Calculated properties

Cs₂LiCdF₆ in Fm3̄m was studied in r2SCAN, where its V/N equals 16.3 Å³/atom.
Within r2SCAN+D3(BJ), HgGaTeI in P3m1 is found to have a V/N of 33.3 Å³/atom.
Cs3TaO4 in I-42m was studied in MACE-MPA-0 (machine-learned potential), where its V/N equals 28.1 Å³/atom.
La₂FeGe₄ in Amm2 was studied in MACE-MPA-0 (machine-learned potential), where its V/N equals 22.1 Å³/atom.
Within r2SCAN, MgYAu₂ in P4/mmm is found to have a V/N of 20.3 Å³/atom.
Ti₂Rh₂AsP in P4̄m2 was studied in PET-OMAD-S (machine-learned potential), where its V/N equals 15.9 Å³/atom.
Within PET-MAD-S 1.6 (machine-learned potential), SrPb₂Te₃ in Immm is found to have a V/N of 35.8 Å³/atom.
Within MACE-MPA-0 (machine-learned potential), Pd₂CuSn in Pmmm is found to have a V/N of 16.0 Å³/atom.
lanthanum polonide in Fm3̄m was studied in TM, where its V/N equals 35.5 Å³/atom.
Within r2SCAN, Zr₂Mo₃Ge₄ in P2₁/c is found to have a V/N of 16.6 Å³/atom.
La2PoTe in P4/mmm was studied in r2SCAN, where its V/N equals 35.5 Å³/atom.
chalcopyrite zinc tin antimonide was studied in PET-MAD-S 1.6 (machine-learned potential), where its V/N equals 31.4 Å³/atom.
Within r2SCAN, LaO2 in Immm is found to have a V/N of 16.5 Å³/atom.
PtPd₃As in C2/m was studied in PET-MAD-S 1.6 (machine-learned potential), where its V/N equals 16.1 Å³/atom.
Within r2SCAN, Ca₂Ag₂Al₅Ga in Amm2 is found to have a V/N of 20.2 Å³/atom.
Within r2SCAN, Pd₃PtAu₂Zn₂ in I4mm is found to have a V/N of 15.1 Å³/atom.
Within r2SCAN, Ta₂Nb₃Ni in R3̄m is found to have a V/N of 17.1 Å³/atom.
Within rev-vdW-DF2, W2Re2MoS6Se4 in Cm is found to have a V/N of 18.9 Å³/atom.
Within MACE-MPA-0 (machine-learned potential), BaMg₂Si₂ in I4/mmm is found to have a V/N of 23.9 Å³/atom. In experiments on it, the volume is 23.98 Å³/atom (diffraction).
Within r2SCAN, CoNi₅ in P4/mmm is found to have a V/N of 10.5 Å³/atom.
Pd₄AuIn in C2/m was studied in PBEsol, where its V/N equals 15.7 Å³/atom.
Within r2SCAN+D3(BJ)-ATM, KRh₂P₂ in I4/mmm is found to have a V/N of 19.6 Å³/atom. Experimentally, KRh2P2 (I4/mmm) has a volume of 19.59 Å³/atom (diffraction).
CrIrGa₂ in Fm3̄m was studied in PBEsol, where its V/N equals 13.7 Å³/atom.
Ag₄Fe₂Sn₂Se₇S in Pm was studied in PBEsol (remark: not the ground state), where its V/N equals 24.9 Å³/atom.
CdAl4AsP3S in Pm was studied in r2SCAN, where its V/N equals 21.7 Å³/atom.
Zr6NO2 in Pnnm was studied in PBEsol, where its V/N equals 15.6 Å³/atom.
Fe₃PtNi₄ in Cmmm was studied in HSE06, where its V/N equals 12.1 Å³/atom.
Al5As4Bi in I-4 was studied in PET-OMat-S+D3(BJ) (machine-learned potential), where its V/N equals 24.4 Å³/atom.
Within MACE-MPA-0 (machine-learned potential), TiRuPtSn in Imm2 is found to have a V/N of 16.0 Å³/atom.
Within PBEsol, IrAu₂Zn₅ in I4/mmm is found to have a V/N of 14.4 Å³/atom.
Rb3K2CuP2 in R-3m was studied in r2SCAN, where its V/N equals 30.8 Å³/atom.
Within r2SCAN, Ru₂NiAl₂ in I4mm is found to have a V/N of 12.8 Å³/atom.